DFT results

Compound	Space group	System	Method	Remark	Result	measured
GeSiO4	Cmmm	Ga substituting for Ge, 1 in 4	PBEsol	-	a-axis length 6.070 angstrom; lattice constant b 6.182 angstrom; c-axis lattice parameter 2.791 angstrom; ⟨d⟩ from the doped site to its 6 NNs 1.934 angstrom; lattice volume change on a per-atom basis 1.209 %	-
ThIrGa	P31m	neutral Th vacancy, 27-atom cell	PBEsol	-	near-Fermi-level density of states (DOS, window half-width ≈ 0.4 eV) 0.679 states/eV per atom	-
ordered CsIn0.5Al0.5Br2Cl	I4/mmm	-	PBEsol	-	E_form -1.53 eV per atom	-
rutile GeO2	P42/mnm	-	PBE+D3(BJ)	-	calculated min. direct gap 1.600 eV	band gap = 4.68 eV (rutile, 10 K, optical absorption)
stannite Cu2CdGeSe4	I-42m	-	PBE	-	calculated VBM–CBM gap 0.00 eV	band gap = 1.29 eV (300 K)
ordered Hf0.25Zr0.75SiS	I4mm	-	PBEsol	-	E_form -1.31 eV per atom	-
KMg2Zn2AsO3	Amm2	-	SevenNet-0 (machine-learned potential)	doubtful: the cell and its end members may not have kept one structure	E_mix (ref. KZn4AsO3 and KMg4AsO3, both P-6m2) -33.39 meV atom⁻¹	-
VCoSi	Pnma	(010) surface, 7.1 Å film	r²SCAN	-	near-Fermi-level density of states (DOS, window half-width ≈ 0.2 eV) 1.165 states/eV per atom	-
HfSTe	P3m1	-	PBE+D3(BJ)	-	E_form -1.25 eV per atom	-
SrPbTe2	R-3m	(11-20) surface, 9.4 Å film	HSE06@PBE	-	calculated VBM–CBM gap 2.14 eV	-
ordered InTe0.25S0.75	-	nanosheet	HSE06	-	calculated VBM–CBM gap 2.55 eV	-
thortveitite-type indium disilicate	-	point defect N_O (site 2 of 3), 7.14% N doping	PBEsol	-	a-axis length 6.658 angstrom; lattice constant b 8.683 angstrom; c-axis lattice parameter 4.764 angstrom; ⟨d⟩ from the doped site to its 2 NNs 1.675 angstrom; lattice volume change on a per-atom basis 0.894 %	-